Simulation summary

formula, symmetry, lab value, method, result
TmBO₃ (thulium orthoborate), P-62c, -, PBE0, "electronic permittivity 2.89; lowest optical vibration at Γ 54 cm⁻¹; highest vibration at Γ, with the longitudinal shift 1415 cm⁻¹"
Al₂N₃H₃, Cmc2₁, -, r²SCAN, "electronic permittivity 3.37; lowest optical vibration at Γ 187 cm⁻¹; highest vibration at Γ, with the longitudinal shift 3403 cm⁻¹; mean frequency of the polar vibrations 386 cm⁻¹"
NaTaWO₆, P3, -, r²SCANh, "electronic permittivity 3.68; lowest optical vibration at Γ 107 cm⁻¹; highest vibration at Γ, with the longitudinal shift 872 cm⁻¹"
TlInS2-II, R-3m, "TlInS2 (C2/c): electronic permittivity = 6.55 (in the basal plane, 300 K, Wemple-DiDomenico fit to the visible and near-infrared index)", GGA-PBEsol, "electronic permittivity 10.92; lowest optical vibration at Γ 46 cm⁻¹; highest vibration at Γ, with the longitudinal shift 271 cm⁻¹; mean Born charge of In 4.16 e; largest principal refractive index 3.66"
B₃O₂F₅, P2₁, -, r²SCAN, "electronic permittivity 1.89; lowest optical vibration at Γ 25 cm⁻¹; highest vibration at Γ, with the longitudinal shift 1495 cm⁻¹"
Bi3S4Cl, P21/m, -, r²SCAN, "electronic permittivity 6.98; lowest optical vibration at Γ 15 cm⁻¹; highest vibration at Γ, with the longitudinal shift 288 cm⁻¹; mean frequency of the polar vibrations 67 cm⁻¹"
Nd2CuSbSe5, Pnma, -, r²SCAN, electronic permittivity 14.00
Mg₃ZnSi₃As₆Se, R3, -, r²SCANh, "electronic permittivity 8.02; lowest optical vibration at Γ 82 cm⁻¹; highest vibration at Γ, with the longitudinal shift 417 cm⁻¹"
BeThO₃, Pm-3m, -, r²SCANh, "electronic permittivity 5.10; lowest optical vibration at Γ 77 cm⁻¹; highest vibration at Γ, with the longitudinal shift 722 cm⁻¹"
monoclinic aluminium niobate, C2/m, -, r²SCAN, "electronic permittivity 3.90; lowest optical vibration at Γ 125 cm⁻¹; highest vibration at Γ, with the longitudinal shift 1041 cm⁻¹; lowest polar vibration 222 cm⁻¹; static birefringence 0.85"
Pb₃GeS₄, Pm, -, r²SCAN, "electronic permittivity 10.67; lowest optical vibration at Γ 23 cm⁻¹; highest vibration at Γ, with the longitudinal shift 312 cm⁻¹; mean frequency of the polar vibrations 97 cm⁻¹"
MgWO4, C2/m, -, r²SCAN+U, "electronic permittivity 3.81; lowest optical vibration at Γ -54 cm⁻¹; highest vibration at Γ, with the longitudinal shift 1038 cm⁻¹"
YTiTaO₆ (yttrium titanium tantalum oxide), P2/m, -, r²SCANh, "electronic permittivity 4.36; lowest optical vibration at Γ -24 cm⁻¹; highest vibration at Γ, with the longitudinal shift 790 cm⁻¹"
monoclinic tungstic oxide, P2₁/c, electronic permittivity = 5 (300 K), r²SCAN, "electronic permittivity 5.30; lowest optical vibration at Γ 40 cm⁻¹; highest vibration at Γ, with the longitudinal shift 1076 cm⁻¹; mean frequency of the polar vibrations 116 cm⁻¹"
CdIn3AsSe4, R3m, -, r²SCAN, electronic permittivity 6.75
MnSiN₂ (manganese silicon nitride), Pna2₁, -, "HSE06, on the structure from r²SCAN", electronic permittivity 5.11
AgPa₃N₄S₂, I-4m2, -, HSE, "electronic permittivity 9.05; lowest optical vibration at Γ 47 cm⁻¹; highest vibration at Γ, with the longitudinal shift 707 cm⁻¹"
BaLaScZrO₆, C2/m, -, LDA, "electronic permittivity 5.06; lowest optical vibration at Γ 63 cm⁻¹; highest vibration at Γ, with the longitudinal shift 762 cm⁻¹; mean frequency of the polar vibrations 130 cm⁻¹"
Sr₂HfO₄, P4₂/ncm, -, r²SCAN, "electronic permittivity 3.76; lowest optical vibration at Γ 44 cm⁻¹; highest vibration at Γ, with the longitudinal shift 822 cm⁻¹; mean frequency of the polar vibrations 193 cm⁻¹"
Bi₂FeGaO₆, Pc, -, "HSE06, on the structure from r²SCAN+U", electronic permittivity 5.74
orthorhombic indium(III) tungstate, -, -, r²SCAN, "electronic permittivity 2.80; lowest optical vibration at Γ 17 cm⁻¹; highest vibration at Γ, with the longitudinal shift 1031 cm⁻¹"
Li2CN2, R-3, -, r²SCAN, "electronic permittivity 2.25; lowest optical vibration 55 cm⁻¹; highest vibration at Γ, with the longitudinal shift 2168 cm⁻¹; polar coupling factor 1/ε∞ − 1/ε0 0.190"
AlSnPO6, P312, -, r²SCAN, "electronic permittivity 3.70; lowest optical vibration at Γ 219 cm⁻¹; highest vibration at Γ, with the longitudinal shift 923 cm⁻¹"
La₈(N₃)N₄F₁₁, C2/m, -, r²SCANh, electronic permittivity 3.48
scheelite-type lead(II) tungstate, -, "electronic permittivity = 4.3 (single crystal, in the basal plane, 293 K, infrared reflectivity oscillator fit)", r²SCAN, "electronic permittivity 4.57; lowest optical vibration at Γ 59 cm⁻¹; highest vibration at Γ, with the longitudinal shift 914 cm⁻¹; mean frequency of the polar vibrations 75 cm⁻¹"
K₂Hf₃O₆(O₂), P2₁/m, -, r²SCAN0, "electronic permittivity 2.71; lowest optical vibration at Γ 70 cm⁻¹; highest vibration at Γ, with the longitudinal shift 964 cm⁻¹"
Li₆Mg₃CrGe₂O₁₂, Pm, -, "HSE06, on the structure from r²SCAN+U", electronic permittivity 2.86
CsZr₂Ti₃NbO₁₃, P-1, -, r²SCANh, "electronic permittivity 3.32; lowest optical vibration at Γ 20 cm⁻¹; highest vibration at Γ, with the longitudinal shift 980 cm⁻¹"
NaCuSiS₃, Cc, -, r²SCAN, "electronic permittivity 5.50; lowest optical vibration at Γ 59 cm⁻¹; highest vibration at Γ, with the longitudinal shift 611 cm⁻¹"
galena (lead sulphide), -, "electronic permittivity = 17.2 (NaCl type, 300 K)", r²SCAN, "electronic permittivity 13.96; lowest optical vibration at Γ 41 cm⁻¹; highest vibration at Γ, with the longitudinal shift 221 cm⁻¹"
Te₂SO₇, Pmn2₁, -, r²SCAN, "electronic permittivity 3.72; lowest optical vibration at Γ 53 cm⁻¹; highest vibration at Γ, with the longitudinal shift 1238 cm⁻¹; static permittivity across the layers 10.49"
Li2SnS2, P-3m1, -, r²SCAN, "electronic permittivity 7.01; lowest optical vibration at Γ 47 cm⁻¹; highest vibration at Γ, with the longitudinal shift 426 cm⁻¹; lowest polar vibration 47 cm⁻¹; static birefringence 6.52"